PET-MAD-S 1.6 (machine-learned potential) gives TiWN in I4<sub>1</sub>md, no. 109 a c<sub>44</sub> of 98.68 GPa, a Poisson's ratio (Voigt–Reuss–Hill average) of 0.342, an aggregate compressional wave velocity V<sub>P</sub> of 5.607 km/s, a polycrystalline shear wave velocity of 2.751 km/s and a Debye temperature (elastic) of 401.6 K.
r2SCAN meta-GGA gives the LiInSi<sub>2</sub>O<sub>6</sub> clinopyroxene (0 0 1) surface (10.1 Å slab) a CBM depth below vacuum of 3.95 eV.
HSE06 hybrid DFT predicts that a neutral Pb monovacancy (site 3 of 4) in Pb<sub>3</sub>SSe<sub>2</sub> in P-1, no. 2 (24-atom supercell, referenced to the pure elements) (remark: doubtful: it includes the strain energy of another functional's geometry) has a defect formation energy of 2.66 eV.
rVV10 gives Cu<sub>2</sub>TeBr<sub>6</sub> in R-3, no. 148 a Hill shear modulus of 8.04 GPa, a polycrystalline Young's modulus (Hill) of 21.30 GPa, a c<sub>11</sub> of 41.17 GPa, a c<sub>12</sub> of 18.68 GPa and a c<sub>13</sub> of 11.30 GPa.
HSEsol gives a La dopant on a Ca site in CaRhAl<sub>5</sub> in P4/mmm, no. 123 (1-in-4 replacement) a DOS within ~0.4 eV of E<sub>F</sub> of 0.259 states/eV per atom.
HISS+SOC gives the Tl<sub>4</sub>ZrTe<sub>4</sub> (1 1 0) surface in C2/m, no. 12 (16.2 Å slab) a theoretical lowest direct bandgap of 1.318 eV.
r2SCAN+rVV10 gives the Mg<sub>3</sub>ScNi<sub>4</sub> (1 1 0) surface in P4/mmm, no. 123 (4.4 Å slab) a work function Φ of 3.49 eV.
r2SCAN meta-GGA gives a neutral Si monovacancy in Cu<sub>2</sub>FeSiSe<sub>4</sub> in Fmm2, no. 42 (periodic cell with 32 atoms) (remark: doubtful: the moment doesn't fit the electron count, so bands are partly filled on this k-mesh) a cell spin magnetic moment of 0.667 μ_B and a max. atomic spin moment m<sub>s</sub> of 3.549 μ_B.
r2SCAN meta-GGA predicts that a neutral Sn monovacancy in AuSnAs in P1, no. 1 (36-atom supercell, referenced to the pure elements) (remark: doubtful) has a defect formation energy of 1.88 eV.
r2SCAN+rVV10 predicts that a Ge dopant on a Se site in skippenite (Bi<sub>2</sub>Se<sub>2</sub>Te) (1-in-14 replacement) has a theoretical max. energy gap near E<sub>F</sub> of 0.413 eV and a theoretical gap between the highest occupied and lowest unoccupied levels of 0.094 eV. Experiment gives undoped Bi2Se2Te (alloy, R-3m) a band gap of 0.25 eV (ARPES at 10-80 K).
r2SCAN meta-GGA gives the ordered W<sub>0.6</sub>Mo<sub>0.4</sub> (0001) surface in R-3m, no. 166 (4.5 Å slab) a DOS within ~0.2 eV of E<sub>F</sub> of 0.841 states/eV per atom.
r2SCAN meta-GGA predicts that the MnAu<sub>4</sub>Ag (1 0 1) surface in P4/mmm, no. 123 (6.3 Å slab) (remark: not the ground state) has a surface formation energy of 1.25 J m-2.
r2SCAN+rVV10 predicts that YPd2Si in P63/mmc has a cell volume per atom of 17.8 A^3/atom.
r2SCAN+SOC predicts that a Sr dopant on a Hf site in Hf<sub>3</sub>Zn<sub>3</sub>N in Fd-3m, no. 227 (1-in-12 replacement) (remark: doubtful: the average over energy may be far from the value at the Fermi level itself, and can even change the other way) has a DOS within ~0.4 eV of E<sub>F</sub> of 0.525 states/eV per atom.
DFT (PBEsol) predicts that Nb2FeNiSn2 in I-42d has a c<sub>33</sub> of 304.8 GPa, a c<sub>44</sub> of 69.28 GPa, a Γ-point frequency of the computational cell's topmost phonon branch of 289.9 cm⁻¹, a Poisson's ratio (Voigt–Reuss–Hill average) of 0.293, an aggregate compressional wave velocity V<sub>P</sub> of 5.634 km/s and a polycrystalline shear wave velocity of 3.047 km/s.
r2SCAN meta-GGA predicts that Zr substituting for Hf in HfFe4Al in F-43m (1 in 4) has a DOS within ~0.4 eV of E<sub>F</sub> of 0.735 states/eV per atom, a degree of spin polarisation around E<sub>F</sub> of -21.83 %, a cell spin magnetic moment of 29.69 μ_B and a max. atomic spin moment m<sub>s</sub> of 2.256 μ_B.